Ga1 In2 N6 Sc3 in No. 6 by GGA-PBEsol => polycrystalline transverse sound velocity 4.237 km/s, Debye temperature from elastic constants 622.6 K
Al1 Mg2 Pd1 in No. 123, uniaxial strain ∥ [100]: -2.4% by r²SCAN => DOS near EF (about ±0.2 eV) 0.319 states/eV per atom, average electron speed at the Fermi level 9.538 10⁵ m/s, strain energy 0.927 meV/atom, uniaxial stress (tension positive) -0.624 GPa
Si2 Ti2 Zr1 in No. 127, -3% axial strain along [001] at fixed cross-section by GGA-PBEsol => DOS near EF (about ±0.2 eV) 0.727 states/eV per atom, strain energy 9.834 meV/atom, uniaxial stress (tension positive) -6.841 GPa
Hf4InGa in Cmmm by GAM => atomic volume 21.2 Å3/atom
Cu1 Ni4 Rh5 in No. 123 by GGA-PBEsol => frequency of the lowest Γ-point optical mode (negative values denote imaginary frequencies) 64.79 cm-1
B4 Co1 Fe1 Ni2 in No. 6, uniaxial strain ∥ [100]: +3% by r²SCAN => atomic volume 7.8 Å3/atom
Ba2 La2 O5 in No. 14 by GGA-PBEsol (remark: doubtful) => direction-averaged hole mass mh (harmonic mean) 2.836 m_e
Cd2 Mg1 Te3 in No. 9, uniaxial strain ∥ [010]: +1% by r²SCAN => atomic volume 34.8 Å3/atom
Mg1 Pb2 S1 Sn1 Te3 in No. 6 by r²SCAN => ⟨d⟩ from the Mg site to its 6 NNs 3.030 angstrom
HgAsP in C2, -3.6% uniaxial strain along [010] by GGA-PBEsol => lattice parameter a 6.842 angstrom, b lattice parameter 5.335 angstrom, unit-cell parameter c 7.392 angstrom, density 7.752 g cm⁻³, ⟨dNN⟩ 2.474 angstrom, d_min(Hg–first shell) 2.834 angstrom
α-sodium ferrite in No. 166 by GGA-PBEsol (remark: not the ground state; doubtful: the run may have ended in a false, metastable or unconverged electronic or spin state) => atomic volume 10.5 Å3/atom; vs experiment: NaFeO2 (Pna21): volume = 13.60 Å³/atom (diffraction)
Al1 Na1 Se4 Si1 in No. 82 by GGA-PBEsol => frequency of the lowest Γ-point optical mode (negative values denote imaginary frequencies) 48.50 cm-1
Ag2 Ni1 Pd9 in No. 123, (001) in-plane biaxial strain of -1% by MACE-MPA-0 (machine-learned potential) => atomic volume 15.4 Å3/atom
Ba1 Ga2 Hg1 Zn1 in No. 44 by r²SCAN => Debye temperature from elastic constants 222.8 K
Pt1 S1 Si1 in No. 29 by MACE-MPA-0 (machine-learned potential) => GH 65.40 GPa, Hill Young's modulus EH 170.9 GPa, Poisson's ratio (Hill) 0.307, polycrystalline longitudinal elastic wave velocity vl 5.264 km/s, polycrystalline transverse sound velocity 2.780 km/s, Debye temperature from elastic constants 362.0 K
Al2 Co4 Mo1 Ta1 in No. 123, (001) in-plane biaxial strain of -0.75% by EAM (force field) => strain energy 0.084 meV/atom, average of the two in-plane principal stresses (tension taken as positive) -0.115 GPa
Cu3 Ga1 Sn4 Sr2 in No. 115 by PET-MAD-S 1.6 (machine-learned potential) => atomic volume 22.6 Å3/atom
As2 K1 Mg4 P1 in No. 123 by QSGW => computed band gap 2.08 eV
Cl2 O1 in No. 141, at a pressure of 0.5 GPa by GLLB-SC (remark: doubtful) => direction-averaged hole mass mh (harmonic mean) 4.307 m_e
Hf1 Te8 Ti1 Zr2 in No. 10 by r²SCAN+D3(BJ) => density 6.647 g cm⁻³, ⟨dNN⟩ 2.851 angstrom, lattice parameter a 6.799 angstrom, b lattice parameter 3.932 angstrom, unit-cell parameter c 13.36 angstrom, interaxial angle β in the conventional cell 90.06 °
Ag2 Au8 Nb1 Ta1 in No. 123 by r²SCAN => computed band gap 0.00 eV
Cs4 Cu1 Rb1 Sb2 in No. 166, uniaxial strain ∥ [1-100]: +2% by B3LYP => computed minimum direct band gap 1.875 eV
F6 Re1 Sr1 in No. 166 by HSE => formation energy -2.95 eV/atom
Al3 Au2 Zn1 in No. 224 by GGA-PBEsol => K0 110 GPa
ScGaTa2O8 in Cm by GGA-PBEsol => atomic volume 13.1 Å3/atom
Cl2 H1 K1 in No. 11, in the unit cell of TlHCl2 by rev-vdW-DF2 => computed minimum direct band gap 5.120 eV
Zn3In2Se6 in R3, +1.5% uniaxial strain along [11-20] by GGA-PBEsol => atomic volume 25.2 Å3/atom
Ag1 Co3 Ti8 in No. 123 by HSE => net spin moment 0.13 Bohr magnetons per atom
cubic perovskite STO, strained +1.5% in shear between [001] and [110] by DFT-LDA => computed band gap 1.81 eV; vs experiment: unstrained SrTiO3 (cubic perovskite, Pm-3m): band gap = 3.25 eV
Pb4SnSTe4 in R-3m by GGA-PBEsol (remark: doubtful: the gap is so narrow that the bands may be inverted) => effective mass of electrons 0.12 m_e
Al1 Nb1 W6 in No. 123 by r²SCAN => lattice parameter a 4.486 angstrom, unit-cell parameter c 6.373 angstrom, density 15.83 g cm⁻³, ⟨dNN⟩ 2.747 angstrom, d_min(Nb–first shell) 2.742 angstrom, longest Nb–X distance (X = first-shell neighbor) 2.742 angstrom
HfNiAgAl in F-43m by r²SCAN => density 9.928 g cm⁻³, ⟨dNN⟩ 2.724 angstrom, lattice parameter a 6.290 angstrom, ⟨d⟩ from the Hf site to its 8 NNs 2.724 angstrom